Simulation summary

Calculations on Si2CO6 (C2) with PBE+D3 yield a m_e* of 0.53 m₀.
Calculations on MgGd6Si2S14 (P3) with PBE+U yield a formation energy from the elements of -2.0 eV atom⁻¹.
With HSE06@PBE, we obtain for MgPb2TeO6 (Fm-3m) (-0.5% biaxial strain in the (001) plane) a calculated lowest direct bandgap of 3.958 eV.
With PBEsol, we obtain for ThAu2 (P6/mmm, No. 191) (at 4.5 GPa) a DOS near E_F (about ±0.2 eV) of 0.592 states/eV per atom and an average Fermi velocity of 5.063 10⁵ m/s.
Calculations on Au2Ag3In5Sn2 (Cm) with optB88-vdW yield a DOS near E_F (about ±0.4 eV) of 0.362 states/eV per atom.
With LDA, we obtain for Cd (P6/mmm, No. 191) a DOS near E_F (about ±0.2 eV) of 0.367 states/eV per atom.
Calculations on V2Mo2Ge3Si5 (Amm2, No. 38) with r2SCAN yield a formation energy from the elements of -0.3 eV atom⁻¹.
With PBEsol, we obtain for Cs2SnI6 double perovskite (+1% uniaxial strain along [001]) a cell volume per atom of 43 A^3/atom. Experimentally, unstrained Cs2SnI6 (Fm-3m) has a volume of 43.67 Å³/atom (293 K, diffraction).
Calculations on Ho2Co12P7 (P-6) with PBE yield a formation energy from the elements of -0.8 eV atom⁻¹.
With PBE, we obtain for Lu4AlNbO10 (Cc, No. 9) (+4.5% biaxial strain in the (001) plane, other dimensions held) a m_e* of 0.49 m₀.
Calculations on Zn2Ta2O7 (Fd-3m, No. 227) with r2SCAN0 yield a calculated lowest direct bandgap of 4.786 eV.
Calculations on a two-dimensional (2D) nanosheet of HfZrSe2Te2 (+6% uniaxial strain along a shortest lattice vector) with PBE yield a conduction band minimum below the vacuum level of 5.0 eV.